{"formula": "spinel CuRh2S4", "sg": "Fd-3m", "experiment": "band gap = 0 eV (a metal, no gap)", "xc": "hybrid DFT (HSE06)", "theoretical energy band gap [eV]": 0.00}
{"formula": "Cs6Pb2O5", "sg": "C2/m", "xc": "DD-r2SCANH with spin-orbit coupling", "theoretical energy band gap [eV]": 3.86}
{"formula": "gamma-LiBO2", "experiment": "LiBO2 (P21/c): optical gap = 7.56 eV (vacuum-UV transmission cutoff)", "xc": "DD-r2SCANH", "theoretical energy band gap [eV]": 11.44}
{"formula": "Cu4AuSc5O10", "sg": "P63/mmc", "xc": "hybrid DFT (HSE06)", "theoretical energy band gap [eV]": 3.21}
{"formula": "BiTiO3Cl", "sg": "C2/m", "xc": "hybrid DFT (HSE06)", "theoretical energy band gap [eV]": 3.78}
{"formula": "Nd2BeTiO6", "sg": "R-3", "xc": "hybrid DFT (HSE06)", "remark": "4f levels left out", "theoretical energy band gap [eV]": 4.74}
{"formula": "CaScPt", "sg": "I4/mmm", "xc": "DFT (r2SCAN)", "theoretical energy band gap [eV]": 0.00}
{"formula": "Mn4Al5Bi", "sg": "P4/nmm", "xc": "DFT (r2SCAN)", "theoretical energy band gap [eV]": 0.00}
{"formula": "KLiBi2O6", "sg": "R3", "xc": "HSE06+D3", "theoretical energy band gap [eV]": 3.23}
{"formula": "Ba3MgSe2S3", "sg": "P63/mcm", "xc": "r2SCAN+rVV10", "theoretical energy band gap [eV]": 0.00}
{"formula": "CsLiCdS2", "sg": "I-4m2", "xc": "DD-RSH-CAM with spin-orbit coupling", "theoretical energy band gap [eV]": 4.14}
{"formula": "CeZr2O6", "sg": "Pmmn", "xc": "hybrid DFT (HSE06)", "theoretical energy band gap [eV]": 4.00}
{"formula": "LuOF", "sg": "R-3m", "xc": "hybrid DFT (HSE06)", "theoretical energy band gap [eV]": 6.43}
{"formula": "LaPt2P2", "sg": "P4/nmm", "xc": "DFT (r2SCAN)", "theoretical energy band gap [eV]": 0.00}
{"formula": "BaCa4Te5", "sg": "P63/mmc", "xc": "hybrid DFT (HSE06)", "theoretical energy band gap [eV]": 2.14}
{"formula": "SrCa4O5", "sg": "R-3m", "case": "permittivity: HSE06", "xc": "an optimally tuned hybrid with spin-orbit coupling and HSE06's permittivity", "theoretical energy band gap [eV]": 6.12}
{"formula": "half-Heusler LiMgP", "sg": "F-43m", "experiment": "band gap = 2.43 eV (optical)", "xc": "hybrid DFT (HSE06)", "theoretical energy band gap [eV]": 2.15}
{"formula": "Sr3Sb2O3", "sg": "P63mc", "xc": "hybrid DFT (HSE06)", "theoretical energy band gap [eV]": 2.25}
{"formula": "defect chalcopyrite MgGa2Se4", "experiment": "band gap = 2.96 eV (defect chalcopyrite-like, tetragonal, powder, 300 K, UV-Vis-NIR diffuse reflectance)", "xc": "hybrid DFT (HSE06)", "theoretical energy band gap [eV]": 2.97}
{"formula": "BeTe", "sg": "F-43m", "experiment": "band gap = 2.8 eV", "xc": "hybrid DFT (HSE06)", "theoretical energy band gap [eV]": 2.67}
{"formula": "CoTiTe", "sg": "F-43m", "xc": "r2SCAN+rVV10", "theoretical energy band gap [eV]": 0.00}
{"formula": "Cd3PCl3", "sg": "P-3m1", "experiment": "Cd3PCl3 (phase not stated): optical gap = 2.7 eV (UV-visible absorption)", "xc": "r2SCAN+rVV10", "theoretical energy band gap [eV]": 2.35}
{"formula": "Zr2N2Se", "sg": "P63/mmc", "xc": "r2SCAN+rVV10", "theoretical energy band gap [eV]": 0.65}
{"formula": "Cs3Rb4GdO5", "sg": "P1", "xc": "DFT (r2SCAN)", "theoretical energy band gap [eV]": 2.03}